Simulation summary

Formula, Space group, Case, Theory, Result, expt.
VMnGa, I4mm, -, HSE06, DOS near EF (about ±0.2 eV) 0.583 states/eV per atom; mean Fermi speed 4.063 10⁵ m/s, -
Ca3PdCu, P21/m, -, optB88-vdW, DOS near EF (about ±0.2 eV) 0.469 states/eV per atom, -
Co3Cu, R-3m, "(11-20) facet, film 3.7 angstroms in thickness", r2SCAN, DOS near EF (about ±0.2 eV) 0.698 states/eV per atom; largest on-site spin moment 2.102 μB, -
ordered Sr0.5Ca0.5Ga, Amm2, -, vdW-DF3-opt1, DOS near EF (about ±0.2 eV) 0.550 states/eV per atom; mean Fermi speed 4.637 10⁵ m/s, -
triiron silicide, P63/mmc, -, vdW-DF-C09, DOS near EF (about ±0.2 eV) 1.142 states/eV per atom; spin polarization ratio near the Fermi energy -3.15 %; largest on-site spin moment 1.484 μB, Fe3Si (Fm-3m): ordered moment 1.2 μB (for Fe)
hexagonal ditungsten trinitride, -, -, vdW-DF3-opt2, DOS near EF (about ±0.2 eV) 0.407 states/eV per atom, -
Al2OY6, Fm-3m, "(111) facet, film 21.8 angstroms in thickness", HSE06, DOS near EF (about ±0.2 eV) 0.814 states/eV per atom, -
AlRh2Ta, -, "(110)-oriented film, thickness ≈ 10 Å, Sn substituted for the outermost Al", HSE06, DOS near EF (about ±0.2 eV) 0.445 states/eV per atom, -
Mo2Pt5Rh2, C2/m, -, TASK, DOS near EF (about ±0.2 eV) 0.789 states/eV per atom, -
RhCu5, C2/m, -, r2SCAN+SOC, DOS near EF (about ±0.2 eV) 0.456 states/eV per atom, -
AuInNiSn, C2/m, -, SOGGA, DOS near EF (about ±0.2 eV) 0.487 states/eV per atom, -
ordered Hf0.2Zr0.8C, I4/mmm, "(110) facet, film 9.3 angstroms in thickness", r2SCAN+SOC, DOS near EF (about ±0.2 eV) 0.140 states/eV per atom, -
D022 niobium trialuminide, I4/mmm, "(100) facet, film 7.6 angstroms in thickness", PBEsol, DOS near EF (about ±0.2 eV) 0.598 states/eV per atom, -
BiLa6Se5, C2/m, "(010) facet, film 19.5 angstroms in thickness", r2SCAN, DOS near EF (about ±0.2 eV) 0.538 states/eV per atom, -
ordered Mg0.2Zn0.8Pt, P4/mmm, -, HSE06, DOS near EF (about ±0.2 eV) 0.177 states/eV per atom, -
Co3Cu4, I4mm, "(100) facet, film 6.2 angstroms in thickness", PBEsol, DOS near EF (about ±0.2 eV) 0.842 states/eV per atom; spin polarization ratio near the Fermi energy -56.70 %; largest on-site spin moment 1.831 μB, -
IrLa2Pd, Fm-3m, -, LDA, DOS near EF (about ±0.2 eV) 0.636 states/eV per atom; mean Fermi speed 5.330 10⁵ m/s, -
Ge3RuSr, P63/mmc, "(10-10) facet, film 10.6 angstroms in thickness", r2SCAN, DOS near EF (about ±0.2 eV) 0.612 states/eV per atom, -
NbPTa2, Cmcm, -, r2SCAN, DOS near EF (about ±0.2 eV) 0.434 states/eV per atom, -
PdSn2SrZn, P4/nmm, -, r2SCAN, DOS near EF (about ±0.2 eV) 0.383 states/eV per atom, -
Ag4AlAu, Cmmm, -, MS0, DOS near EF (about ±0.2 eV) 0.269 states/eV per atom, -
TaSnPtS6, Cm, "sheet, 2 layers", r2SCAN+rVV10, DOS near EF (about ±0.2 eV) 0.398 states/eV per atom, -
AuCuSr2, P21/m, "(010) facet, film 6.7 angstroms in thickness", r2SCAN+SOC, DOS near EF (about ±0.2 eV) 0.502 states/eV per atom, -
Ru6V5Zn, Cmmm, "(010) facet, film 6.3 angstroms in thickness", HSE06, DOS near EF (about ±0.2 eV) 0.747 states/eV per atom, -